Computed values

RhCo3Si4 (R3), ε_biax = +0.8% in the (0001) plane; GFN1-xTB (tight binding); energy relative to the unstrained cell 1.112 meV/atom; mean in-plane stress, positive in tension 1.819 GPa
LuN (lutetium nitride) (Fm-3m); PBEsol; volume 13.0 Å³ per atom [lab value: volume = 13.53 Å³/atom (diffraction)]
Mg2CdHgTe4 (Cm); PET-OMat-S (machine-learned potential); lowest optical phonon at the zone centre (negative if imaginary) 23.85 cm⁻¹
Nb2S5 (Pmmn); PBEsol; computed band gap 0.46 eV
ScAlP2 (P3m1), at 1 GPa; GW (G₀W₀@PBE); computed band gap 2.55 eV
InGa3Se4 (P3m1); r2SCAN+D3(BJ); computed band gap 1.05 eV
NaBiSn2O6 (P4mm), at 3 GPa; PBE; computed band gap 1.18 eV
Ga7CCl12 (R-3); PET-MAD-S 1.6 (machine-learned potential); shear modulus (Hill average) 16.80 GPa; Young's modulus (Hill average) 43.31 GPa; elastic constant C11 59.14 GPa; elastic constant C12 21.73 GPa; elastic constant C13 18.23 GPa; elastic constant C33 73.45 GPa
Mg4Se3S (Pm-3m), +1.2% shear strain between [001] and [110]; LDA (VWN); computed smallest direct gap 1.682 eV
quartz (silica) (P3121), ε_biax = +0.75% in the (0001) plane; HSE06@PBE; computed band gap 7.63 eV [lab value: unstrained SiO2 (hexagonal, P3121): band gap = 8.9 eV (direct)]
LaYS3 (P3m1), +1% uniaxial strain along [11-20]; HSE06@PBE; computed smallest direct gap 3.099 eV [lab value: unstrained LaYS3 (P21/m): band gap = 2.0 eV (at an unstated temperature)]
PbGeZrTiO6 (Pmm2), constrained to the SnPbZrTiO6 lattice; HSE03; computed smallest direct gap 3.861 eV
ScSbSeTe2 (P21/m); PET-OMAD-S+D3(BJ) (machine-learned potential); volume 27.0 Å³ per atom
RhPtO4 (Cmmm), -0.75% [010] uniaxial strain; MACE-MPA-0 (machine-learned potential); energy relative to the unstrained cell 0.525 meV/atom; uniaxial stress, positive in tension -2.075 GPa
Pt3Au (Pm-3m); PBEsol; density of states within about 0.2 eV of the Fermi level 1.039 states/eV per atom; mean Fermi velocity 4.068 10⁵ m/s
NaBiTi2O6 (sodium bismuth titanate) (P4/mmm); LDA; mean electron effective mass 0.67 electron masses
CoFe2O4 (cobalt ferrite) (Fd-3m), at 20 GPa; PBEsol; lattice constant a 7.859 Å; density 6.420 g/cm³; mean distance to the nearest neighbour 1.850 Å; shortest distance from O to its first shell of neighbours 1.834 Å; longest distance from O to its first shell of neighbours 1.892 Å; change in volume -6.812 % [lab value: CoFe2O4 (Fd-3m) at ambient pressure: density = 5.33 g/cm³; CoFe2O4 (spinel, Fd-3m) at ambient pressure: a = 8.367 Å]
ZrTiS4 (P-3m1), +3% biaxial strain parallel to (0001), zero out-of-plane strain; SevenNet-0+D3(BJ) (machine-learned potential); energy relative to the unstrained cell 17.54 meV/atom; mean in-plane stress, positive in tension 4.466 GPa
Ge6STe5 (P1); SevenNet-0 (machine-learned potential) (remark: without LO-TO splitting); highest zone-center phonon frequency 210 cm⁻¹
MnS2 (manganese disulfide) (Pnnm); HSE06; largest spin moment on one atom 1.300 μB [lab value: MnS2 (Pa-3): ordered moment = 5 μB (for Mn, 4.2 K)]
SnSiO4 (I-4); PBEsol; bulk modulus 19 GPa
In2PAs (P3m1), -1.5% [0001] uniaxial strain; HSE06@PBE; computed smallest direct gap 0.886 eV
Te (tellurium) (C2/m); PBE; volume 32.8 Å³ per atom [lab value: Te (P3121): volume = 33.94 Å³/atom (diffraction)]
TiTaCo3Al3 (Pmm2), at 6 GPa; EAM (force field) (remark: doubtful: it relaxed to a cell whose proportions differ from the given one's by over 8%); volume 14.0 Å³ per atom